* hexagonal YAg6Al4 (space group P-6m2): r2SCAN lattice constant a 7.390 Å, c lattice constant 4.221 Å
* monoclinic ordered Ge0.5Si0.5O2 (space group Cc): r2SCAN lattice constant a 9.087 Å, unit-cell edge length b 4.835 Å, c lattice constant 8.775 Å, density ρ 3.117 g cm⁻³, ⟨d_NN⟩ 1.632 Å, conventional-cell β 114.4 degrees
* trigonal Hf3TiSe5Te3 (space group P3m1), Cl incorporated on the Se sublattice (site 5 of 5), 20% Cl doping: r2SCAN+D3(BJ) lattice constant a 3.736 Å, c lattice constant 25.60 Å, average nearest-neighbor distance at the 3-coordinate dopant site 2.657 Å, relative change in volume per atom -2.115 %
* tetragonal CrIr8 (space group I4/mmm), Zn incorporated on the Ir sublattice (next to 1 Cr and 11 Ir), sublattice concentration 1/24: r2SCAN lattice constant a 8.104 Å, c lattice constant 3.810 Å, average nearest-neighbor distance at the 12-coordinate dopant site 2.733 Å, relative change in volume per atom -0.023 %
* cubic TiTaMn4 (space group F-43m): r2SCAN (remark: doubtful) lattice constant a 6.832 Å
* Sr2GeO4 (space group P21/m): r2SCAN lattice constant a 5.741 Å, unit-cell edge length b 5.863 Å, c lattice constant 6.964 Å, density ρ 4.683 g cm⁻³, ⟨d_NN⟩ 1.969 Å, conventional-cell β 109.3 degrees
* tetragonal ordered Ba0.2Ca0.8Pd (space group P4/mmm), Pt incorporated on the Pd sublattice (13-fold site), sublattice concentration 1/20: r2SCAN lattice constant a 3.582 Å, c lattice constant 17.79 Å, average nearest-neighbor distance at the 13-coordinate dopant site 3.292 Å, relative change in volume per atom -0.129 %
* tetragonal Fe4Co7Pt3 (space group P4mm), Mo incorporated on the Fe sublattice (site 3 of 4), 25% Mo doping: PBEsol lattice constant a 2.726 Å, c lattice constant 22.67 Å, average nearest-neighbor distance at the 8-coordinate dopant site 2.619 Å, relative change in volume per atom 1.858 %
* rhombohedral La4AgZn2Al (space group R-3m), Ga incorporated on the Al sublattice, sublattice concentration 1/4: r2SCAN lattice constant a 5.348 Å, c lattice constant 26.25 Å, average nearest-neighbor distance at the 8-coordinate dopant site 3.247 Å, relative change in volume per atom -0.207 %
* monoclinic ZnSnGe2O7 (space group C2): r2SCAN lattice constant a 6.652 Å, unit-cell edge length b 8.485 Å, c lattice constant 4.922 Å
* tetragonal SrAl3Si (space group I4mm), Sb incorporated on the Si sublattice, sublattice concentration 1/5: r2SCAN lattice constant a 4.519 Å, c lattice constant 10.73 Å, average nearest-neighbor distance at the 5-coordinate dopant site 2.850 Å, relative change in volume per atom 3.419 %
* monoclinic Ga3AlN2P2 (space group Cm): r2SCAN lattice constant a 6.100 Å, unit-cell edge length b 3.520 Å, c lattice constant 11.79 Å, density ρ 4.344 g cm⁻³, ⟨d_NN⟩ 2.050 Å, mean nearest-neighbour (NN) separation for gallium 2.059 Å
* CaBi2SnO6 (space group R3): r2SCAN lattice constant a 5.890 Å, c lattice constant 14.80 Å
* CoPt3 (space group I4/mmm), Ir substituting for Co, 1 in 8: PBEsol lattice constant a 3.832 Å, c lattice constant 7.723 Å, average nearest-neighbor distance at the 12-coordinate dopant site 2.739 Å, relative change in volume per atom 0.751 %
* aragonite calcium carbonate: HSE06 lattice constant a 5.771 Å, unit-cell edge length b 4.965 Å, c lattice constant 7.963 Å, density ρ 2.914 g cm⁻³, ⟨d_NN⟩ 1.504 Å, shortest interatomic distance 1.273 Å [experimental value: a = 5.748, b = 4.965, c = 7.964 Å (diffraction, on the paper's own axes), density = 2.94 g/cm³ (aragonite, specific gravity)]
* monoclinic YScCu2Te4 (space group P2/m): r2SCAN lattice constant a 6.878 Å, unit-cell edge length b 4.271 Å, c lattice constant 7.453 Å
* ilmenite-type magnesium metagermanate, W incorporated on the Ge sublattice, sublattice concentration 1/8: r2SCAN lattice constant a 4.991 Å, c lattice constant 13.75 Å, average nearest-neighbor distance at the 6-coordinate dopant site 2.021 Å, relative change in volume per atom 1.980 %
* 1T-tantalum disulphide (space group P-3m1): r2SCAN+rVV10 lattice constant a 3.366 Å, c lattice constant 5.951 Å [experimental value: a = 3.365, c = 5.897 Å (1T, subcell of a superstructure)]
* Co13Ga3 (space group Amm2), Al substituting for Ga (next to 11 Co and 1 Ga), 1 in 6: PBEsol lattice constant a 7.152 Å, unit-cell edge length b 6.770 Å, c lattice constant 7.172 Å, average nearest-neighbor distance at the 12-coordinate dopant site 2.508 Å, relative change in volume per atom -0.125 %
* triclinic Ti2CN (space group P-1), Si incorporated on the C sublattice (site 1 of 2), sublattice concentration 1/6: r2SCAN lattice constant a 3.071 Å, unit-cell edge length b 5.330 Å, c lattice constant 8.124 Å, average nearest-neighbor distance at the 6-coordinate dopant site 2.315 Å, relative change in volume per atom 4.844 %
* SrCuAs, slab cut parallel to the (11-20) plane, slab thickness of about 8 Å, surface indexed in the ordered cell: PBEsol lattice constant a 4.350 Å, unit-cell edge length b 7.215 Å, ⟨d_NN⟩ 2.551 Å, out-of-plane distance between the outermost atoms 6.269 Å
* monoclinic Zr3Co4Ge4 (space group C2/m), Zn incorporated on the Co sublattice, sublattice concentration 1/12: r2SCAN lattice constant a 7.637 Å, unit-cell edge length b 12.91 Å, c lattice constant 3.857 Å, average nearest-neighbor distance at the 10-coordinate dopant site 2.677 Å, relative change in volume per atom 0.973 %
* monoclinic CdC4N2H4Cl2 (space group C2/m), Br incorporated on the Cl sublattice, sublattice concentration 1/4: r2SCAN lattice constant a 12.19 Å, unit-cell edge length b 7.582 Å, c lattice constant 3.814 Å, average nearest-neighbor distance at the 6-coordinate dopant site 2.879 Å, relative change in volume per atom 2.724 %
* tetragonal MgCu2SnTe4 (space group I-42m), Hf incorporated on the Sn sublattice, sublattice concentration 1/4: r2SCAN lattice constant a 6.234 Å, c lattice constant 12.34 Å, average nearest-neighbor distance at the 4-coordinate dopant site 2.745 Å, relative change in volume per atom -0.058 %
* monoclinic LaPt3Sn (space group P2), Bi incorporated on the Sn sublattice, sublattice concentration 1/6: r2SCAN lattice constant a 4.178 Å, unit-cell edge length b 6.177 Å, c lattice constant 4.185 Å, average nearest-neighbor distance at the 5-coordinate dopant site 2.723 Å, relative change in volume per atom 0.707 %
* monoclinic FrTl2In (space group P21/m): PBEsol lattice constant a 6.913 Å, unit-cell edge length b 4.933 Å, c lattice constant 9.200 Å
* rhombohedral HfZr2Ti5N8 (space group R3m), O incorporated on the N sublattice (site 6 of 8), 4.17% O doping: r2SCAN lattice constant a 3.092 Å, c lattice constant 60.47 Å, average nearest-neighbor distance at the 6-coordinate dopant site 2.299 Å, relative change in volume per atom 0.165 %
* trigonal Cd4Zn2S3Te3 (space group P3m1), Ga incorporated on the Cd sublattice (site 2 of 4), sublattice concentration 1/12: r2SCAN lattice constant a 4.293 Å, c lattice constant 20.97 Å, average nearest-neighbor distance at the 4-coordinate dopant site 2.582 Å, relative change in volume per atom -0.217 %
* orthorhombic TiCo (space group Pnma): r2SCAN lattice constant a 5.222 Å, unit-cell edge length b 4.092 Å, c lattice constant 4.860 Å, density ρ 6.830 g cm⁻³, ⟨d_NN⟩ 2.370 Å, shortest interatomic distance 2.370 Å
* orthorhombic ZrRh8Sb2 (space group Immm): r2SCAN lattice constant a 4.028 Å, unit-cell edge length b 7.167 Å, c lattice constant 12.23 Å
* cubic MnIrCoGe (space group F-43m): r2SCAN lattice constant a 5.924 Å
* RuCrP2 (space group Pmc21): r2SCAN lattice constant a 3.039 Å, unit-cell edge length b 6.103 Å, c lattice constant 5.446 Å, density ρ 7.068 g cm⁻³, ⟨d_NN⟩ 2.297 Å, shortest interatomic distance 2.269 Å